Simulation summary

formula, symmetry, case, theory, computed widest gap near the Fermi level [eV], computed gap between filled and empty levels [eV], measured
Mo₂S₃Se, Pmc2₁, -, PBE0, 2.122, 2.122, "Mo2S3Se (alloy, P63/mmc): optical gap = 1.79 eV (1 layer, photoluminescence)"
half-Heusler HfRhAs, F-43m, "Y substituting for Hf, 1 in 8", r²SCAN, 0.723, 0.000, -